At the GGA-PBEsol level, Sr3Mn2O5Br2 (I4/mmm) (remark: doubtful) shows a spin polarization near E_F of 56.06 %.
According to PET-MAD-S 1.6+D3(BJ) (machine-learned potential), Mg₃Zn₂CdO₆ (Pm) ([010] axis strained uniaxially by -2.4%) has a cell volume per atom of 12.2 Å³/atom.
According to vdW-DF-cx, a nanosheet of MoSSe (both in-plane lattice constants changed by +3%) has a calculated minimum direct band gap of 1.365 eV.
According to GLLB-SC, ordered Hf₀.₇₅Zr₀.₂₅O₂ (P4̄m2) (under biaxial strain of +3% in the (110) plane) (remark: doubtful) has a harmonic average of the effective mass of holes over crystal directions of 1.623 m_0.
At the revTPSS level, zinc-blende Si₀.₅Ge₀.₅ (under an applied pressure of 1 GPa) (remark: without LO-TO splitting) shows a highest optical phonon frequency at Γ of 414 1/cm. In the lab, Si0.5Ge0.5 (diamond-type random alloy, Fd-3m) shows a highest zone-centre phonon of 490 cm⁻¹ (film, 300 K, Raman scattering).
At the mBJ level, Au₂BiScO₄ (P3̄m1) (in the Au₂BiGaO₄ lattice) shows a CBM effective mass of 0.52 m_0.
According to HSE, TaNbO₅ (Immm) (under an applied pressure of 1.5 GPa) has a calculated minimum direct band gap of 3.416 eV.
According to GGA-PBEsol, Ge₂Bi₂SeTe₄ (Cm) (remark: doubtful: the gap is so narrow that the bands may be inverted) has a harmonic average of the effective mass of holes over crystal directions of 0.100 m_0.
According to GGA-PBE, WAg (Cmmm) has a density of states N(E) averaged over approximately E_F ± 0.2 eV of 0.665 states/eV per atom and an average Fermi velocity of 5.794 10⁵ m/s.
At the GGA-PBE level, ordered Mg₀.₂₅Zn₀.₇₅O (Pm) (+4.5% [100]/[001] shear strain) shows a CBM effective mass of 0.21 m_0.
According to GW (G0W0 from PBE), ordered Ge₀.₅Si₀.₅O₂ (I4₁md) has a calculated minimum direct band gap of 5.898 eV.
At the PET-OMat-S (machine-learned potential) level, NbWTi2O8 (Pm) (+3.6% biaxial strain in the (100) plane) shows a cell volume per atom of 11.8 Å³/atom.